Computed values

cubic intermetallic La3Au3Bi4 (No. 220) was studied in r2SCAN+rVV10, where its mean atomic volume equals 28 Å³ per atom.
trigonal lithium cobalt oxide Li2CoO2 (No. 164) was studied in DFT (r2SCAN), where its mean atomic volume equals 8 Å³ per atom.
PbBr2 (Pbcn) was studied in HSEsol, where its mean atomic volume equals 36 Å³ per atom. As measured, PbBr2 (Pnma) has a volume of 30.34 Å³/atom (diffraction).
V2PO4N (Cc) was studied in r2SCAN+rVV10, where its mean atomic volume equals 11 Å³ per atom.
monoclinic Pb3V2O8 (lead orthovanadate) (No. 5) was studied in DFT-PBE, where its mean atomic volume equals 16 Å³ per atom. When Pb3V2O8 (R-3m) is measured, the volume is 16.27 Å³/atom (diffraction).
orthorhombic Th(SO4)(SeO3) (No. 31) was studied in DFT (r2SCAN), where its mean atomic volume equals 19 Å³ per atom.
Within DFT (r2SCAN), monoclinic ordered Na0.4Li0.6BO2 (No. 14) is found to have a mean atomic volume of 10 Å³ per atom.
orthorhombic cesium palladium arsenide Cs2PdAs2 (No. 63) was studied in DFT (r2SCAN), where its mean atomic volume equals 34 Å³ per atom.
Within DFT (r2SCAN), tetragonal intermetallic ZrNi4Al8 (No. 139) is found to have a mean atomic volume of 14 Å³ per atom.
Within r2SCAN+U, monoclinic rubidium chromium fluoride RbCr2F6 (No. 10) is found to have a mean atomic volume of 14 Å³ per atom.
PbSb2O6-type SrSb2O6 (P-31m) was studied in DFT-PBE, where its mean atomic volume equals 15 Å³ per atom. In experiments on it, the volume is 14.35 Å³/atom (294 K, diffraction).
monoclinic SnRu2O2Cl4 (No. 12) was studied in DFT (r2SCAN), where its mean atomic volume equals 19 Å³ per atom.
Cs2NaLuF6 (Fm-3m) was studied in DFT (r2SCAN), where its mean atomic volume equals 18 Å³ per atom.
Within DFT (r2SCAN), TlCo2SbO6 (P63/m) (no spin) is found to have a mean atomic volume of 15 Å³ per atom.
orthorhombic YF3 (Pnma) was studied in DFT (r2SCAN), where its mean atomic volume equals 12 Å³ per atom. In experiments on YF3 (Pnma), the volume is 11.96 Å³/atom (diffraction).
triclinic silver mercury gold oxide AgHg2AuO4 (No. 2) was studied in vdW-DF3-opt2, where its mean atomic volume equals 16 Å³ per atom.
trigonal Sr3I2Cl4 (No. 164) was studied in r2SCAN+rVV10, where its mean atomic volume equals 34 Å³ per atom.
hexagonal potassium niobium sulfide KNbS2 (No. 194) was studied in DFT (r2SCAN), where its mean atomic volume equals 20 Å³ per atom. As measured, it has a volume of 19.65 Å³/atom (diffraction).
Within r2SCAN+U, monoclinic lithium iron aluminum oxide LiFe4AlO8 (No. 12) is found to have a mean atomic volume of 10 Å³ per atom.
trigonal thallium zinc chloride TlZnCl4 (No. 147) was studied in rev-vdW-DF2, where its mean atomic volume equals 26 Å³ per atom.
orthorhombic NH4VCl3 (No. 63) was studied in r2SCAN+rVV10, where its mean atomic volume equals 14 Å³ per atom.
orthorhombic SrBr2·H2O (No. 62) was studied in r2SCAN+rVV10, where its mean atomic volume equals 18 Å³ per atom.
Within DFT-PBE, tetragonal K3Mn2Sb2As2 (No. 99) is found to have a mean atomic volume of 33 Å³ per atom.
Within r2SCAN+rVV10, LiMgBi (P63mc) is found to have a mean atomic volume of 26 Å³ per atom.